Computed values

formula	symmetry	case	experimental value	functional	remark	ε∞
GdFeO3-type barium zirconium sulfide	-	-	-	HSE06+D3	-	7.72
terbium manganite (TbMnO3)	Pnma, no. 62	-	electronic permittivity 5.73 (orthorhombic distorted perovskite, single crystal, along c, infrared reflectivity)	revPBE+D3	-	8.44
cubic germanium telluride	Fm-3m, no. 225	-	GeTe (R3m): electronic permittivity 36 (295 K)	HSEsol	-	74.9
rock-salt sodium fluoride	Fm-3m, no. 225	geometry optimized with r2SCAN	electronic permittivity 1.74	DFT (PBEsol)	on the structure from r²SCAN	1.90
TlCl	Pm-3m	-	electronic permittivity 4.76 (293 K)	HSE06+D3	D3 may have made this false	4.96
Ba3MgTa2O9	P-3m1	-	-	BLYP	-	4.43
thenardite (sodium sulfate)	Fddd, no. 70	geometry optimized with r2SCAN	-	DFT (PBEsol)	on the structure from r²SCAN	2.28
ferroelectric lithium niobate	R3c, no. 161	-	electronic permittivity 4.5 (single crystal, at 1060 nm, square of refractive index at 1.06 um)	HSEsol	-	4.62